{"formula": "NbLaBa2O6", "sg": "C2/m", "xc": "DD-r2SCANH", "calculated smallest direct gap [eV]": 5.401}
{"formula": "Hg2Cd3Se4Te", "sg": "Imm2", "xc": "HSE12", "calculated smallest direct gap [eV]": 0.851}
{"formula": "InSe2", "sg": "P1", "xc": "HSE06", "calculated smallest direct gap [eV]": 1.476, "shear modulus (Hill average) [GPa]": 7.59, "Young's modulus (Hill average) [GPa]": 18.93, "Poisson's ratio (Hill average)": 0.246, "longitudinal speed of sound in a polycrystal [km/s]": 2.134, "transverse speed of sound in a polycrystal [km/s]": 1.238}
{"formula": "TaBiBa2O6", "sg": "C2/m", "case": "ε = +1.5% along [001], all other strain components zero", "xc": "GW (G0W0 from HSE06)", "calculated smallest direct gap [eV]": 3.819, "median energy of the optical transitions [eV]": 8.181, "experiment": "TaBiBa2O6 (R-3): band gap 3.2 eV (film, 40 nm, optical absorption)"}
{"formula": "MoCu2Te4", "sg": "I-42m", "xc": "HSE06", "calculated smallest direct gap [eV]": 0.903}
{"formula": "bismuthinite (Bi2S3)", "sg": "Pnma", "case": "at 2 GPa", "xc": "HSE06+D3(BJ)", "calculated smallest direct gap [eV]": 1.918, "experiment": "Bi2S3 (Pnma): smallest direct gap 1.7 eV (electrodeposited film)"}
{"formula": "GaSc3Lu2N6", "sg": "Pm", "xc": "r2SCAN", "calculated smallest direct gap [eV]": 0.614}
{"formula": "BNH5F", "sg": "Cmc21", "xc": "HSE06+D3", "calculated smallest direct gap [eV]": 7.735, "median energy of the optical transitions [eV]": 15.03}
{"formula": "MgNa2GeS4", "sg": "I-42m", "xc": "LDA", "calculated smallest direct gap [eV]": 2.276}
{"formula": "LiSbO3", "sg": "R-3c", "xc": "r2SCANh", "calculated smallest direct gap [eV]": 3.809}
{"formula": "SnAlCuSe4", "sg": "I-4", "xc": "HSE06", "calculated smallest direct gap [eV]": 1.799, "median energy of the optical transitions [eV]": 5.843}
{"formula": "Sc2O3", "sg": "R-3c", "xc": "r2SCAN", "calculated smallest direct gap [eV]": 4.854, "experiment": "Sc2O3 (bixbyite, Ia-3): band gap 6.3 eV"}
{"formula": "AlLiCs2H6", "sg": "Fm-3m", "case": "fixed Rb2LiAlH6 cell", "xc": "HSE06", "calculated smallest direct gap [eV]": 4.136, "hole mass (harmonic mean over directions) [m_e]": 0.711, "median energy of the optical transitions [eV]": 8.537}
{"formula": "ScCd2CuTe4", "sg": "I-42m", "case": "fixed CuCd2GaTe4 cell", "xc": "PBEsol", "calculated smallest direct gap [eV]": 1.423}
{"formula": "C2F3N", "sg": "Cmc21", "case": "at 3 GPa", "xc": "evGW0@r2SCAN", "calculated smallest direct gap [eV]": 12.43}
{"formula": "Cd8Te3Se5", "sg": "Cm", "xc": "HSE06", "calculated smallest direct gap [eV]": 1.216}
{"formula": "VCoNiSi3", "sg": "R3m", "xc": "MN15", "calculated smallest direct gap [eV]": 2.785, "median energy of the optical transitions [eV]": 4.725}
{"formula": "C21H12OS2", "sg": "P2/c", "xc": "HSE06+D3(BJ)", "calculated smallest direct gap [eV]": 1.701}
{"formula": "PNO2Cl6", "sg": "C2/m", "xc": "mBEEF", "calculated smallest direct gap [eV]": 1.009}
{"formula": "Pd2Si5GeP4", "sg": "P1", "xc": "HSE06", "calculated smallest direct gap [eV]": 1.253}
{"formula": "Pb4CdSe3Te2", "sg": "Cm", "case": "fixed CdHg4Se3Te2 cell", "xc": "HISS", "calculated smallest direct gap [eV]": 1.439}
{"formula": "TiMgF6", "sg": "P-31c", "case": "-3% axial strain in the [0001] direction", "xc": "HSE06", "calculated smallest direct gap [eV]": 7.033, "energy relative to the unstrained cell [meV/atom]": 4.312, "uniaxial stress, positive in tension [GPa]": -3.013}
{"formula": "Ga2In2STe5", "sg": "Cm", "case": "+1.5% isotropic strain within the (100) plane", "xc": "r2SCAN", "calculated smallest direct gap [eV]": 0.330}
{"formula": "RuP4", "sg": "C2221", "case": "fixed FeP4 cell", "xc": "r2SCAN+rVV10", "calculated smallest direct gap [eV]": 1.485, "experiment": "unstrained RuP4 (r, CdP4 type, P21/c): band gap 0.38 eV (powder, 300 to 500 K, thermal gap, twice the resistivity activation energy, resistivity vs temperature)"}